Calculated properties

With r2SCAN+rVV10, we obtain for the (100) face of cobalt nickel silicide (Co2NiSi6) in I4/mmm (film 5.6 angstroms in thickness) a work function of 4.90 eV.

With PBEsol+D3(BJ), we obtain for a neutral missing oxygen atom (next to 3 Si) in ordered Sn0.25Si0.75O2 in Cmmm (24-atom cell, μi = μi(pure element)) an E_form of 6.68 eV.

With LDA, we obtain for titanium(III) oxide chloride in Pmmn (remark: doubtful: it includes the strain energy of another functional's geometry) a formation energy from the elements of -2.67 eV atom⁻¹. Experimentally, it has a formation enthalpy of -180 kcal/mol, or -2.6 eV/atom (298 K).

With PBEsol, we obtain for the Au-Cd-Sn compound AuCdSn2 in P-3m1 an elastic stiffness c13 of 42.70 GPa, an elastic stiffness c33 of 108.8 GPa, an elastic stiffness c44 of 17.94 GPa, an isotropic Poisson ratio (VRH) of 0.370, a polycrystalline longitudinal elastic wave velocity vl of 3.058 km/s and an aggregate shear-wave velocity VS of 1.390 km/s.

Calculations on ordered Hf0.25Ti0.25Zr0.5O2 in C222 with PBEsol yield a mean atomic volume of 13.4 Å3/atom.

With r²SCAN, we obtain for platinum incorporated on the palladium sublattice in Pd-Cd compound PdCd3 in Pm-3m (sublattice concentration 1/8) a substitution energy of 0.07 eV.

With r²SCAN, we obtain for Si2CGe in Cm an average DOS within approximately ±0.4 eV of the Fermi level of 0.079 states/eV per atom.

With PBEsol, we obtain for ordered Cd0.5Zn0.5Se(11-20) in P3m1 (film 4.1 angstroms in thickness) an average nearest-neighbour interatomic distance of 2.419 Å, a distance between the top and bottom atomic planes of the slab of 2.703 Å and a closest atom–atom distance of 2.368 Å.

Calculations on a freestanding sheet of α-anhydrous magnesium chloride in R-3m (number of layers: 3) with PBE+D3(BJ) yield an IP of 8.10 eV.

With B3LYP, we obtain for w-indium mononitride(11-20) (film 7.2 angstroms in thickness) a theoretical band gap of 1.55 eV. In the lab, bulk InN (P63mc) shows a band gap of 0.7 eV (300 K, direct).

Calculations on ordered Mg0.5Cd0.5Cl2 in C2/m with HSE06 yield a theoretical minimum direct band gap of 5.505 eV.

With PBEsol, we obtain for a (110)-oriented slab of Nb-Rh compound NbRh (roughly 8 Å in thickness, outermost Rh sites occupied by Cu) a work function of 4.12 eV.

With r²SCAN, we obtain for a neutral missing hafnium atom in hafnium tin oxide (HfSnO4) in P-42_1m (48-atom cell, μi = μi(pure element)) (remark: doubtful: it includes the strain energy of another functional's geometry) an E_form of 18.94 eV.

Calculations on the (0001) surface of rhombohedral Sb in R-3m (11.1 Å film) with LDA (VWN) (remark: doubtful) yield an average DOS within approximately ±0.2 eV of the Fermi level of 0.078 states/eV per atom.

Calculations on the (110) surface of C in Fd-3m (5.0 Å film, hydrogen-capped) with PBE yield an IP of 3.49 eV.

With WC, we obtain for ilmenite nickel titanium trioxide in R-3 (remark: not the ground state) a maximum atom-resolved spin moment of 1.526 μ_B. In experiments on it, the ordered moment is 2.25 μB (for Ni).

With PET-MAD-S 1.6 (machine-learned potential), we obtain for ordered CdIn1.5Ga0.5S4 in C2 an aggregate shear-wave velocity VS of 1.961 km/s and an elastic Debye temperature θD of 222.2 K.

Calculations on Zr substituting for Y in YSc2InN4 in I-4m2 (1 in 4) with MACE-MPA-0 (machine-learned potential) yield a substitution energy of -0.60 eV.

Calculations on a neutral oxygen interstitial in tau-boride Co21Zr2B6 (29-atom supercell) with PBEsol yield an average DOS within approximately ±0.4 eV of the Fermi level of 1.063 states/eV per atom, a degree of spin polarisation around EF of -43.96 %, a net magnetic moment of the simulation cell (spin only) of 22.34 μ_B and a maximum atom-resolved spin moment of 1.483 μ_B.

With PBE, we obtain for CuAu-ordered In0.5Ga0.5P in P-4m2 a unit-cell parameter a of 4.039 Å and a unit-cell edge length c of 5.759 Å.

Calculations on ordered In0.5Ga0.5N in R3m with LDA yield a theoretical highest occupied to lowest unoccupied eigenvalue gap of 0.090 eV.

With PET-OMat-S+D3(BJ) (machine-learned potential), we obtain for ZnBe5Hg3Cd3S12 in P31m a formation energy from the elements of -0.64 eV atom⁻¹.

Calculations on the Ta-Nb-Ir compound Ta2NbIr in Fm-3m with r²SCAN yield an average DOS within approximately ±0.4 eV of the Fermi level of 0.439 states/eV per atom.

Calculations on a neutral missing nitrogen atom in titanium aluminum nitride (Ti2AlN) in P6_3/mmc (32-atom cell, μi = μi(pure element)) with PET-MAD-S 1.6 (machine-learned potential) yield an E_form of 5.11 eV.